Simulation summary

Task: estimate the rev-vdW-DF2 result for Cu2ZnSnSe4 (CZTSe) (space group P4mm).
Answer: ΔH_f -0.05 eV/atom
In the lab, Cu2ZnSnSe4 (I-4) shows a formation enthalpy of -392 kJ/mol, or -0.5079 eV/atom (calorimetry of direct synthesis from the elements).

Q: What does HSE06 give for B4N3P (space group Pmm2)?
A: The computed minimum direct band gap is 2.214 eV.

Task: estimate the LDA result for PbCd6HgSe8 (space group Pm) (+1% biaxial strain in the (001) plane).
Answer: E_strain 1.148 meV atom⁻¹ and average in-plane stress (σ_xx + σ_yy)/2 (tensile > 0) 0.641 GPa

Q: What does r2SCAN give for MgSn2CdS4 (space group Cmmm) (at 6 GPa)?
A: The computed band gap is 0.00 eV.

Q: What does rVV10 give for CdCl4Ni (space group C2/m)?
A: The cell length a is 11.58 Å, the unit cell dimension b is 3.670 Å, the unit cell dimension c is 6.489 Å, the density is 3.844 g/cc, the nearest-neighbor distance averaged over all atoms is 2.480 Å and the lattice angle β of the conventional cell is 101.3 deg.

Q: What does r2SCAN give for As3In5N2 (space group R3m)?
A: The electronic DOS in a window of about ±0.2 eV centered on the Fermi energy is 0.124 states/eV per atom.

Q: What does LAK give for Pb5SSe2Te2 (space group R3m) (+2.4% biaxial strain in the (0001) plane, other dimensions held)?
A: The computed band gap is 1.04 eV.

Task: estimate the PBEsol result for HfO4V (space group P21/c) (+0.8% uniaxial strain along [010]).
Answer: net magnetization 0.17 Bohr magnetons per atom

Task: estimate the LDA result for ordered InSb0.625As0.375 (space group Pm).
Answer: ΔH_f -0.12 eV/atom

Q: What does PBEsol+D3 give for AgAsAuK4Sb (space group Cm)?
A: The electron effective mass is 0.31 m0.

Task: estimate the PBE+D3(BJ) result for CdO4Pb3 (space group P4mm).
Answer: average volume per atom 19.0 Å3/atom

Q: What does WC give for Al2La3O9Ti (space group Cmmm)?
A: The net magnetization is 0.06 Bohr magnetons per atom.

Task: estimate the PBE result for As4HfIr3Rh3 (space group Amm2) (-2% biaxial strain in the (100) plane).
Answer: distance from Ir to its farthest first-shell neighbor 2.987 Å and ε_⊥ (normal to the (100) plane) 2.521 %

Task: estimate the PBEsol result for AsGa6Sb5 (space group Cm) (-0.5% biaxial strain in the (001) plane).
Answer: E_strain 0.580 meV atom⁻¹ and average in-plane stress (σ_xx + σ_yy)/2 (tensile > 0) -0.588 GPa

Q: What does BLYP give for Cl6MnSn (space group R3) (+1% biaxial strain in the (0001) plane)?
A: The largest local magnetic moment (spin contribution) is 4.319 μ_B.

Q: What does PBE give for CGeSnTa (space group P3m1)?
A: The electronic DOS in a window of about ±0.2 eV centered on the Fermi energy is 0.643 states/eV per atom.

Q: What does PBEsol give for CaSnBi2 (space group P4/mmm) (remark: doubtful)?
A: The average Fermi velocity is 7.887 10⁵ m/s.

Q: What does PBE give for wurtzite Si0.5Ge0.5 (-4.5% uniaxial strain along [11-20], other dimensions held) (remark: without LO-TO splitting)?
A: The top zone-centre optical mode is 417 cm-1.
In experiments on Si0.5Ge0.5 (diamond-type random alloy, Fd-3m), the highest zone-centre phonon is 490 cm⁻¹ (film, 300 K, Raman scattering).

Q: What does LDA give for ordered Ca0.25Sr0.75O2 (space group R-3)?
A: The density is 4.177 g/cc, the nearest-neighbor distance averaged over all atoms is 1.783 Å, the cell length a is 7.888 Å, the unit cell dimension c is 9.537 Å and the mean distance between the strontium site and the 6 closest atoms is 2.478 Å.

Task: estimate the PBEsol result for BiMgSbSe4 (space group C2/m) (+1% uniaxial strain along [100]).
Answer: computed minimum direct band gap 1.115 eV

Task: estimate the SevenNet-l3i5 (machine-learned potential) result for AuInN2Sr4 (space group Amm2) (+1.2% uniaxial strain along [100]).
Answer: average volume per atom 25.5 Å3/atom

Q: What does PET-MAD-S 1.6 (machine-learned potential) give for ordered Hf0.5Zr0.5 (space group P-6m2) (+3% biaxial strain in the (0001) plane, other dimensions held)?
A: The lowest Γ-point phonon frequency excluding acoustic modes (imaginary reported as negative) is 95.68 cm-1.

Q: What does LDA give for Al3Ta3N8 (space group P-6) (at 15 GPa)?
A: The cell length a is 7.928 Å, the unit cell dimension c is 3.190 Å, the density is 7.038 g/cc, the nearest-neighbor distance averaged over all atoms is 1.825 Å and the mean distance between the tantalum site and the 4 closest atoms is 1.889 Å.

Q: What does rev-vdW-DF2 give for Mo3SeTe7W (space group P3m1) (+3% uniaxial strain along [11-20])?
A: The computed band gap is 0.27 eV.